Computed values

Crystal	Symmetry	Case	Functional	Calculated band gap [eV]	experiment
CuAu-ordered InGaP₂	P-4m2	-	hybrid DFT (HSE06)	1.85	InGaP2 (phase not stated): band gap 1.8 eV
NiAl₃	P2₁/m	-	PW91	0.00	NiAl3 (Pnma): band gap 0 eV (metallic, no gap)
rosiaite-type PbSb₂O₆	-	-	DFT (r2SCAN)	2.43	band gap 3.54 eV (powder, UV-vis diffuse reflectance)
MgZnSe₂	R3m	-	hybrid DFT (HSE06)	2.77	-
Fe₇Co₅NiPt	Amm2	-	DFT-PBE	0.00	-
Al2InGa3Sb6	Cm	(010) surface, 6.6 Å film	HSE03	0.41	-
Ta₂AsP	Imm2	(010) face, 10.2 Å film	DFT-PBE	0.00	-
CoCuSi4	R-3m	(11-20) surface, 3.9 Å film	DFT (r2SCAN)	0.00	-
WMoSi₄	-	(100) film, about 8 Å thick ({001} on the underlying tetragonal axes)	LDA+SOC	0.00	-
GaAlN₂	P3m1	(11-20) face, 4.7 Å film	PBE+D3(BJ)	1.65	-
Li3PSe4	I-42m	(100) surface, 8.9 Å film	DFT-PBE	1.25	-
Cs₂BrCl	R-3m	(11-20) face, 10.0 Å film	HSE06@PBE	5.10	-
InAlO₃	R3m	(11-20) face, 4.9 Å film	HSE06@PBE	2.77	-
LaCuOS	P-6m2	(11-20) face, 6.0 Å film	hybrid DFT (HSE06)	2.78	bulk LaCuOS (ZrCuSiAs type, P4/nmm): band gap 3.1 eV (direct)
HfMoC	P3m1	(11-20) face, 4.7 Å film	RPBE	0.00	-
Sb2Te3	R-3m	sheet, 1 layer	hybrid DFT (HSE06)	1.06	bulk Sb2Te3 (R-3m): band gap 0.28 eV